First-principles data

With r2SCAN, we obtain for Rh<sub>2</sub>CuGa in Fm-3m, cubic a formation enthalpy of -0.41 eV atom⁻¹. Calculations on AcIr<sub>3</sub>B<sub>2</sub> in C2/m, monoclinic with r2SCAN yield a formation enthalpy of -0.43 eV atom⁻¹. With PBEsol, we obtain for SmInO<sub>3</sub> in R-3, rhombohedral a formation enthalpy of -2.50 eV atom⁻¹. With r2SCAN, we obtain for NaSi(CN2)N in Pca21 a formation enthalpy of -0.72 eV atom⁻¹. Calculations on CeNH in R-3m, rhombohedral with r²SCAN+rVV10 yield a formation enthalpy of -1.21 eV atom⁻¹. Calculations on WMoO<sub>6</sub> in Pmn2<sub>1</sub>, orthorhombic with r2SCAN yield a formation enthalpy of -2.14 eV atom⁻¹. Calculations on ScW<sub>3</sub>N<sub>6</sub> in P6<sub>3</sub>/mcm, hexagonal with r2SCAN yield a formation enthalpy of -0.69 eV atom⁻¹. Calculations on ZnGa<sub>2</sub>S<sub>4</sub> in P2<sub>1</sub>/m, monoclinic with r²SCAN+rVV10 yield a formation enthalpy of -0.83 eV atom⁻¹. Calculations on NaLiMoO<sub>4</sub> in Cmcm, orthorhombic with r2SCAN yield a formation enthalpy of -2.25 eV atom⁻¹. With r²SCAN+rVV10, we obtain for RbCu<sub>2</sub>Si in R-3m, rhombohedral a formation enthalpy of -0.04 eV atom⁻¹. Calculations on La<sub>2</sub>MgNi<sub>2</sub> in P4/mbm, tetragonal with r2SCAN yield a formation enthalpy of -0.25 eV atom⁻¹. Calculations on SrCaZnF<sub>6</sub> in Cmcm, orthorhombic with r2SCAN yield a formation enthalpy of -3.64 eV atom⁻¹. Calculations on FeSi-type PdGa with r2SCAN yield a formation enthalpy of -0.65 eV atom⁻¹. In experiments on it, the formation enthalpy is -143.2 kJ/mol, or -0.7421 eV/atom (powder, direct synthesis calorimetry). With HSE06+D3, we obtain for ZnScON in P3m1, trigonal a formation enthalpy of -1.97 eV atom⁻¹. Calculations on BaCuBi in P6<sub>3</sub>/mmc, hexagonal with r2SCAN yield a formation enthalpy of -0.68 eV atom⁻¹. With optB86b-vdW, we obtain for NbWSeS<sub>3</sub> in Pm, monoclinic a formation enthalpy of -0.94 eV atom⁻¹.